Simulation summary

formula	space group	case	measured	functional	remark	result
rhombohedral GaP	R3m, no. 160	Sn on the Ga site (SnGa), +1.6% (111) epitaxial strain, dopant fraction 1/16	-	PET-OMAD-S (machine-learned potential)	-	substitution energy E_sub 0.63 eV
tetragonal SiGe3O8	P-4m2, no. 115	-	-	DFT-PBEsol	-	calculated band gap Eg 3.18 eV
orthorhombic HfIrSi2 (010) surface	Pmn2_1, no. 31	11.5 Å thick film	-	DFT-PBEsol	doubtful: it includes the strain energy of another functional's geometry	γ_surf 1.89 J m⁻²
tetragonal AlB2N3 (100) surface	I-4m2, no. 119	8.1 Å thick film	-	DFT-r2SCAN	-	calculated lowest direct band-gap energy E_dir 1.799 eV
orthorhombic Mg3Cd2O5 (010) surface	Immm, no. 71	4.4 Å thick film	-	PET-OMat-S (machine-learned potential)	-	γ_surf 0.63 J m⁻²
orthorhombic InAl2N3	Cmc2_1, no. 36	-	-	DFT-PBEsol	-	static relative permittivity 10.3
Sc3CoC4	Immm	(100) surface, 8.4 Å film	-	DFT (LDA)	-	average nearest-neighbor distance 1.817 Å; z_max − z_min of the slab's atomic positions 6.676 Å; shortest interatomic distance 1.340 Å
hexagonal SnSiGe2 (10-10) surface	P6_3mc, no. 186	H-passivated thin film, t = 7.1 Å	-	DFT-PBEsol	-	ionization potential 4.49 eV
orthorhombic CoNiB	Ima2, no. 46	-	-	MACE-MPA-0 (machine-learned potential)	-	shear modulus (VRH average) 108.1 GPa; VRH Young's modulus 282.8 GPa; Poisson's ratio (Voigt–Reuss–Hill average) 0.309; vL (polycrystal) 6.922 km/s; transverse elastic wave velocity in the polycrystal 3.642 km/s; Debye characteristic temperature from elastic data 588.9 K
B2 TiOs	-	Au on the Os site (AuOs), 1/16 substitution	-	DFT-r2SCAN	-	density of states within about 0.4 eV of the Fermi energy 0.315 states/eV per atom
tetragonal CsAs4F13	I-4, no. 82	neutral F vacancy (VF) (site 2 of 4), 36 atoms per supercell	-	DFT-PBEsol	doubtful	largest single-site spin moment (m_max) 0.138 Bohr magnetons
3R-MoSe2	R3m, no. 160	2D sheet, 2 ML	-	rev-vdW-DF2	-	electron band mass 0.67 m₀
B1 YN	-	Zr on the Y site (ZrY), 25% Zr substitution	-	TPSS	doubtful	total spin moment per cell 0.184 Bohr magnetons; largest single-site spin moment (m_max) 0.050 Bohr magnetons
YInN2	P4/mmm	-	-	DFT-PBEsol	-	unit-cell edge length a 3.372 Å; cell parameter along the c axis 4.770 Å; volumetric mass density 7.093 g/cm³; average nearest-neighbor distance 2.385 Å; shortest interatomic distance 2.385 Å
orthorhombic RbKAl2F8	Cmmm, no. 65	Ga on the Al site (GaAl), 1/4 substitution	-	DFT-PBEsol	-	unit-cell edge length a 7.261 Å; lattice constant b 7.263 Å; cell parameter along the c axis 6.253 Å; average bond length at the dopant site (6 nearest neighbors) 1.888 Å; relative change in volume per atom 1.947 %
Bi2Cl3I3	-	2D sheet	-	DFT-PBE	doubtful	electron affinity (EA) 4.01 eV
tetragonal WMoCuAl5	P4/mmm, no. 123	Pd on the Cu site (PdCu), 1/4 substitution	-	DFT-PBE	-	substitution energy E_sub 0.12 eV
monoclinic WMo2VS6O2	Cm, no. 8	-	-	rVV10	doubtful: it includes the strain energy of another functional's geometry	ΔHf -1.18 eV per atom
4H-SiC	P63mc	N substituting for C (site 1 of 2), 1 in 16	undoped SiC (4H, P63mc): band gap 3.2 eV (scanning tunnelling spectroscopy)	DFT-PBE	-	calculated largest energy gap near the Fermi level 1.744 eV; calculated HOMO-LUMO energy gap ΔEHL 0.000 eV
trigonal Na2BaMgN2O8	P-3, no. 147	-	-	DFT-PBE	-	shear modulus (VRH average) 39.05 GPa; VRH Young's modulus 98.44 GPa; c11 149.5 GPa; c12 67.29 GPa; c13 38.73 GPa; c33 76.45 GPa
orthorhombic PtGe2 (100) surface	Pnnm, no. 58	14.4 Å thick film	-	DFT-PBEsol	-	work function φ 4.85 eV
rhombohedral La4HfZr3O14	R-3m, no. 166	-	-	revPBE	doubtful: it includes the strain energy of another functional's geometry	ΔE_mix vs. Fd-3m La2Zr2O7 and Fd-3m La2Hf2O7 0.149 meV per atom
cubic ZrN	-	-	volume 11.99 Å³/atom (diffraction)	DFT-PBE	-	volume per atom 12.0 Å3/atom
orthorhombic ZrTiSi2 (100) surface	Pmn2_1, no. 31	3.7 Å thick film	-	DFT (LDA)	-	γ_surf 2.27 J m⁻²